Calculated properties

Formula, Space group, Case, Theory, Remark, Result, measured
CdAg, Pm-3m, -, PET-MAD-S 1.6 (machine-learned potential), -, VRH shear modulus G 15.04 GPa; Hill-averaged Young's modulus 42.30 GPa; second-order elastic constant C11 76.93 GPa; second-order elastic constant C12 74.20 GPa; second-order elastic constant C44 43.81 GPa; isotropic Poisson ratio (VRH) 0.406, -
In3AsSb2, "Imm2, no. 44", -, GGA-PBEsol, -, VRH shear modulus G 22.26 GPa; Hill-averaged Young's modulus 57.57 GPa; isotropic Poisson ratio (VRH) 0.293; estimated Vickers hardness (empirical correlation) 3.361 GPa; longitudinal wave speed cL in a polycrystal 3.667 km s⁻¹; polycrystalline transverse sound velocity 1.983 km s⁻¹, -
HfSi4C5, "I-4, no. 82", -, GFN1-xTB (tight binding), -, VRH shear modulus G 87.85 GPa; Hill-averaged Young's modulus 226.4 GPa; second-order elastic constant C11 270.4 GPa; second-order elastic constant C12 126.0 GPa; second-order elastic constant C13 137.8 GPa, -
NiRhCo2, R-3m, -, MACE-MPA-0 (machine-learned potential), -, VRH shear modulus G 106.8 GPa; Hill-averaged Young's modulus 272.7 GPa; second-order elastic constant C11 386.5 GPa; second-order elastic constant C12 142.8 GPa; second-order elastic constant C13 108.2 GPa; second-order elastic constant C33 351.2 GPa, -
Na2CdSi, F-43m, -, GGA-PBE, -, VRH shear modulus G 14.83 GPa; Hill-averaged Young's modulus 38.65 GPa; second-order elastic constant C11 50.39 GPa; second-order elastic constant C12 23.94 GPa; second-order elastic constant C44 16.00 GPa; isotropic Poisson ratio (VRH) 0.303, -
spinel Si3N4, -, -, GFN1-xTB (tight binding), -, VRH shear modulus G 187.2 GPa; Hill-averaged Young's modulus 447.5 GPa; energy per atom referenced to the P63/m structure 68.28 meV/atom, "shear modulus 148 GPa (γ, spinel, nanoindentation), Young's modulus 583.8 GPa (cubic spinel (gamma), ceramic, Brillouin scattering)"
Mg2CaSb2, "P-3m1, no. 164", -, GGA-PBEsol, -, VRH shear modulus G 27.45 GPa; Hill-averaged Young's modulus 67.83 GPa; second-order elastic constant C11 82.78 GPa; second-order elastic constant C12 29.71 GPa; second-order elastic constant C13 23.22 GPa, -
Co9NbTa2, "R3m, no. 160", -, MACE-MPA-0 (machine-learned potential), -, VRH shear modulus G 101.7 GPa; Hill-averaged Young's modulus 266.9 GPa; second-order elastic constant C11 401.4 GPa; second-order elastic constant C12 183.1 GPa; second-order elastic constant C13 144.8 GPa; second-order elastic constant C33 385.2 GPa, -
PbSiGe2, "P-4m2, no. 115", -, LDA, -, VRH shear modulus G 38.95 GPa; Hill-averaged Young's modulus 96.64 GPa; second-order elastic constant C11 120.5 GPa; second-order elastic constant C12 25.04 GPa; second-order elastic constant C13 42.23 GPa; second-order elastic constant C33 99.06 GPa, -
VHf, "P-6m2, no. 187", -, PET-OMat-S (machine-learned potential), -, VRH shear modulus G 7.89 GPa; Hill-averaged Young's modulus 23.11 GPa; second-order elastic constant C11 114.3 GPa; second-order elastic constant C12 113.2 GPa; second-order elastic constant C13 92.12 GPa; second-order elastic constant C33 182.5 GPa, -
ScAgCs2Cl6, "P4/mmm, no. 123", -, GGA-PBEsol, -, VRH shear modulus G 13.01 GPa; Hill-averaged Young's modulus 32.91 GPa; second-order elastic constant C11 63.57 GPa; second-order elastic constant C12 18.69 GPa; second-order elastic constant C13 11.07 GPa; second-order elastic constant C33 25.07 GPa, -
Zr2SrBaO6, "Amm2, no. 38", -, rigid-ion Morse (force field), doubtful, VRH shear modulus G 101.7 GPa; Hill-averaged Young's modulus 256.9 GPa; isotropic Poisson ratio (VRH) 0.263; longitudinal wave speed cL in a polycrystal 7.428 km s⁻¹; polycrystalline transverse sound velocity 4.211 km s⁻¹; Debye temperature derived from elastic moduli 570.6 K, -
Hg2STe, R3m, -, PET-OMAD-S (machine-learned potential), -, VRH shear modulus G 11.85 GPa; Hill-averaged Young's modulus 32.74 GPa; second-order elastic constant C11 65.92 GPa; second-order elastic constant C12 34.80 GPa; second-order elastic constant C13 33.75 GPa; second-order elastic constant C33 81.13 GPa, -
MoNbN2, "P-3m1, no. 164", -, MACE-MPA-0 (machine-learned potential), -, VRH shear modulus G 176.3 GPa; Hill-averaged Young's modulus 458.9 GPa; second-order elastic constant C11 599.0 GPa; second-order elastic constant C12 274.8 GPa; second-order elastic constant C13 221.7 GPa; second-order elastic constant C33 848.3 GPa, -
In4TeSe2S, "P3m1, no. 156", -, r2SCAN+rVV10, -, VRH shear modulus G 15.09 GPa; Hill-averaged Young's modulus 38.23 GPa; second-order elastic constant C11 68.59 GPa; second-order elastic constant C12 23.52 GPa; second-order elastic constant C13 12.73 GPa, -
Y2TaNbO8, Pnc2, -, MACE-MPA-0 (machine-learned potential), -, VRH shear modulus G 51.69 GPa; Hill-averaged Young's modulus 139.9 GPa; isotropic Poisson ratio (VRH) 0.353; longitudinal wave speed cL in a polycrystal 6.117 km s⁻¹; polycrystalline transverse sound velocity 2.913 km s⁻¹; Debye temperature derived from elastic moduli 413.1 K, -
In6ZrHf, "I4mm, no. 107", -, PET-OMat-S (machine-learned potential), -, VRH shear modulus G 32.43 GPa; Hill-averaged Young's modulus 85.05 GPa; second-order elastic constant C11 126.8 GPa; second-order elastic constant C12 46.26 GPa; second-order elastic constant C13 49.31 GPa; second-order elastic constant C33 133.5 GPa, -
Ga2In4P5As, "Pm, no. 6", -, PET-OMAD-S (machine-learned potential), -, VRH shear modulus G 32.21 GPa; Hill-averaged Young's modulus 83.15 GPa, -
CdMg3O4, "Pm-3m, no. 221", -, LDA, -, VRH shear modulus G 95.81 GPa; Hill-averaged Young's modulus 241.6 GPa; second-order elastic constant C11 281.7 GPa; second-order elastic constant C12 111.5 GPa; second-order elastic constant C44 103.7 GPa, -
Sc2GaN3, P4/mmm, -, GGA-PBEsol, -, VRH shear modulus G 148.7 GPa; Hill-averaged Young's modulus 361.1 GPa; second-order elastic constant C11 426.4 GPa; second-order elastic constant C12 73.89 GPa; second-order elastic constant C13 130.0 GPa, -
Sn2SSe, "R-3m, no. 166", -, MACE-MPA-0 (machine-learned potential), -, VRH shear modulus G 19.68 GPa; Hill-averaged Young's modulus 52.35 GPa; second-order elastic constant C11 75.62 GPa; second-order elastic constant C12 32.90 GPa; second-order elastic constant C13 44.29 GPa; second-order elastic constant C33 67.85 GPa, -
Pb2SnSeTe2, "Imm2, no. 44", -, SevenNet-0 (machine-learned potential), -, VRH shear modulus G 17.07 GPa; Hill-averaged Young's modulus 43.87 GPa; isotropic Poisson ratio (VRH) 0.285; longitudinal wave speed cL in a polycrystal 2.807 km s⁻¹; polycrystalline transverse sound velocity 1.539 km s⁻¹; Debye temperature derived from elastic moduli 158.8 K, -
InSc2GaN4, "P4/mmm, no. 123", -, GGA-PBEsol, -, VRH shear modulus G 127.8 GPa; Hill-averaged Young's modulus 315.9 GPa; second-order elastic constant C11 351.4 GPa; second-order elastic constant C12 125.4 GPa; second-order elastic constant C13 130.8 GPa; second-order elastic constant C33 320.8 GPa, -
Zr2LaNaO6, "P4/mmm, no. 123", at 12 GPa, GGA-PBE, -, VRH shear modulus G 74.06 GPa; Hill-averaged Young's modulus 198.4 GPa; second-order elastic constant C11 361.9 GPa; second-order elastic constant C12 94.68 GPa; second-order elastic constant C13 137.9 GPa, -
WNb2TaSi4, "R3m, no. 160", -, PET-OMAD-S (machine-learned potential), doubtful: it relaxed to a cell whose proportions differ from the given one's by over 8%, VRH shear modulus G 34.16 GPa; Hill-averaged Young's modulus 95.73 GPa; second-order elastic constant C11 215.1 GPa; second-order elastic constant C12 143.2 GPa; second-order elastic constant C13 144.6 GPa; second-order elastic constant C33 172.8 GPa, -
AlB4N5, "R3m, no. 160", -, SevenNet-0 (machine-learned potential), -, VRH shear modulus G 184.4 GPa; Hill-averaged Young's modulus 470.8 GPa; second-order elastic constant C11 648.7 GPa; second-order elastic constant C12 229.6 GPa; second-order elastic constant C13 155.9 GPa; second-order elastic constant C33 786.1 GPa, -
rutile SnO2, -, -, LDA, -, VRH shear modulus G 47.19 GPa; Hill-averaged Young's modulus 130.9 GPa; second-order elastic constant C11 194.8 GPa; second-order elastic constant C12 194.4 GPa; second-order elastic constant C13 151.5 GPa, "shear modulus 101.7 GPa, Young's modulus 230 GPa (typical, dense ceramic), C11 261.7 GPa (cassiterite (rutile structure), 298 K), C12 177.2 GPa (cassiterite (rutile structure), 298 K), C13 155.5 GPa (cassiterite (rutile structure), 298 K)"
zinc-blende SnGe, -, -, GGA-PBE, -, VRH shear modulus G 28.28 GPa; Hill-averaged Young's modulus 70.18 GPa; second-order elastic constant C11 72.49 GPa; second-order elastic constant C12 31.50 GPa; second-order elastic constant C44 35.08 GPa, -
PtPdGeSi, "Pmn21, no. 31", -, PET-OMat-S (machine-learned potential), -, VRH shear modulus G 51.49 GPa; Hill-averaged Young's modulus 137.8 GPa, -
B1 InN, -, -, PET-OMAD-S (machine-learned potential), -, VRH shear modulus G 99.83 GPa; Hill-averaged Young's modulus 251.0 GPa; second-order elastic constant C11 270.7 GPa; second-order elastic constant C12 122.7 GPa; second-order elastic constant C44 122.0 GPa, -
InAs, "P63mc, no. 186", on the lattice of InSb, PET-OMat-S+D3(BJ) (machine-learned potential), -, VRH shear modulus G 21.52 GPa; Hill-averaged Young's modulus 45.58 GPa; second-order elastic constant C11 47.29 GPa; second-order elastic constant C12 4.45 GPa; second-order elastic constant C13 -0.48 GPa; second-order elastic constant C33 53.48 GPa, "unstrained InAs (F-43m): Young's modulus 74 GPa; unstrained InAs (zincblende, F-43m): shear modulus 31.4 GPa (isotropic polycrystal average)"
AlInO3, "R3, no. 146", -, MACE-MPA-0 (machine-learned potential), -, VRH shear modulus G 75.17 GPa; Hill-averaged Young's modulus 191.2 GPa; second-order elastic constant C11 309.0 GPa; second-order elastic constant C12 115.2 GPa; second-order elastic constant C13 60.33 GPa; second-order elastic constant C33 208.2 GPa, -